Computed values

crystal; space group; system; theory; remark; result; observed
Co4Ni4N (cobalt nickel nitride); I4/mmm, #139; uniaxially strained by +2.4% along [001]; HSE06; -; computed electronic band gap 0.00 eV; -
CrVF6 (chromium vanadium fluoride); R-3, #148; -; B3PW91; -; V/N 12.9 A^3/atom; -
RbCuCoTe2 (rubidium copper cobalt telluride); I-4m2, #119; -; MACE-MPA-0 (machine-learned potential); without LO-TO splitting; ω_max(Γ) 156 cm-1; -
Rb2PdH6 (rubidium palladium hydride); Fm-3m, #225; -; HSE06; -; "unit-cell edge length a 8.580 Å; density ρ 2.980 g/cm3; nearest-neighbor distance averaged over all atoms 1.947 Å"; -
Pd5Cu; P4/mmm; on the lattice of Pd5Ag; r²SCAN; -; "nearest-neighbor distance averaged over all atoms 2.731 Å; average nearest-neighbor distance at the 12-coordinate Cu site 2.714 Å"; -
MgCuZn2Se4 (magnesium copper zinc selenide); I-42m, #121; uniaxially strained by +1% along [100]; r²SCAN; -; "E_strain 0.176 meV/atom; axial stress under uniaxial loading (tensile positive) 0.219 GPa"; -
A15 Cr3Pt; -; -; MS0; -; near-Fermi-level density of states (DOS, window half-width ≈ 0.2 eV) 1.420 states/eV per atom; -
Ti2Pd2GaSb (titanium palladium gallium antimonide); Ama2, #40; under 10 GPa pressure; r²SCAN; doubtful; electron effective mass 1.06 m₀; -
Al1 In1 S2 Se1; Cmc21, #36; (010) biaxial strain, ε∥ = +3%, ε⊥ = 0; LMBJ; -; computed electronic band gap 2.37 eV; -
CaCe2O4 (calcium cerium oxide); Fd-3m, #227; -; PBEsol; -; incompressibility 98 GPa; -
CoAgInSb (cobalt silver indium antimonide); P2/m, #10; -; PBEsol; -; enthalpy of formation 0.09 eV per atom; -
cubic cadmium sulphide; F-43m, #216; -; LDA; -; "directionally averaged hole effective mass (harmonic mean) 0.246 m₀; Voigt–Reuss–Hill shear modulus 18.12 GPa; E_Hill 50.01 GPa; C11 82.64 GPa; C12 62.89 GPa"; "CdS (P63mc): Young's modulus 45 GPa; CdS (hexagonal, P63mc): shear modulus 15 GPa (polycrystal, 293 K); CdS (wurtzite, P63mc): hole mass 0.8 m_e"
Cd4 Se1 Te3; P-43m, #215; -; r²SCAN; -; "unit-cell edge length a 6.453 Å; density ρ 5.631 g/cm3; nearest-neighbor distance averaged over all atoms 2.746 Å; shortest bond length from Se to its first coordination sphere 2.696 Å; largest Se–ligand distance in the first coordination shell 2.696 Å"; -
Ag2Cu7 intermetallic; P-31m, #162; -; PBEsol; -; V/N 12.6 A^3/atom; -
CClF3; Cmc21; at 3 GPa; DD-r²SCANH; -; computed electronic band gap 11.88 eV; -
Ti3NbAl12 intermetallic; Im-3m, #229; -; HSE06; doubtful: it includes the strain energy of another functional's geometry; enthalpy of formation -0.39 eV per atom; -
Ag2CaBr4 (silver calcium bromide); C2/m, #12; -; GFN1-xTB (tight binding); -; incompressibility 27 GPa; -
C10H6Se2; P-1, #2; -; TM; doubtful: it includes the strain energy of another functional's geometry; enthalpy of formation 0.08 eV per atom; -
NbSe; P63/mmc; -; PBEsol; -; V/N 17.3 A^3/atom; -
RbKCu2C4; P-4m2; at 4 GPa; HSE06; -; V/N 20.4 A^3/atom; -
YbCoIn5 intermetallic; P4/mmm, #123; -; SCAN+rVV10; doubtful: it includes the strain energy of another functional's geometry; enthalpy of formation -0.33 eV per atom; -
MgZn2Te3 (magnesium zinc telluride); Imm2, #44; -; MACE-MPA-0 (machine-learned potential); -; total energy with respect to the Cc-ordered phase 0.284 meV/atom; -
C5 Fe1 O5; C2/c, #15; +2.4% (100) biaxial strain; r²SCAN+D3(BJ); -; electron effective mass 4.13 m₀; -
RuFe2AlC (ruthenium iron aluminum carbide); P4/mmm, #123; parallel (FM) spin order; LDA; -; "near-Fermi-level density of states (DOS, window half-width ≈ 0.4 eV) 0.964 states/eV per atom; near-EF spin polarization -32.74 %; maximum site-projected spin moment 0.633 μ_B"; -
Zr3Ir2Cu intermetallic; Cmmm, #65; -; optB88-vdW; -; V/N 17.6 A^3/atom; -
HfZr2Zn3 intermetallic; I4/mmm, #139; -; optPBE-vdW; doubtful: it includes the strain energy of another functional's geometry; enthalpy of formation -0.25 eV per atom; -
RhTeBr; P3m1; -; r²SCAN+rVV10; -; "Voigt–Reuss–Hill shear modulus 16.45 GPa; E_Hill 42.40 GPa; C11 101.3 GPa; C12 35.28 GPa; C13 17.12 GPa"; -
NiTe2 (nickel ditelluride); R-3m, #166; -; HSE06+D3(BJ); -; computed electronic band gap 0.00 eV; NiTe2 (P-3m1): band gap 0 eV (a metal, no gap)
Rh3Pt4 intermetallic; Immm, #71; under 2 GPa pressure; r²SCAN; -; V/N 14.6 A^3/atom; -
IrTeBr; Pmmn; -; HSE06+D3(BJ); doubtful: it includes the strain energy of another functional's geometry; enthalpy of formation -0.44 eV per atom; -
V5RhIn2 intermetallic; P-4m2, #115; -; PET-OMat-S (machine-learned potential); -; V/N 15.4 A^3/atom; -
half-Heusler VCoGe; -; -; PET-OMat-S (machine-learned potential); without LO-TO splitting; ω_max(Γ) 282 cm-1; -